First-principles data

* Ca3Ni7B2 in #166: r2SCAN meta-GGA cell volume per atom 13.2 Å³ per atom [measured: volume 13.71 Å³/atom (diffraction)]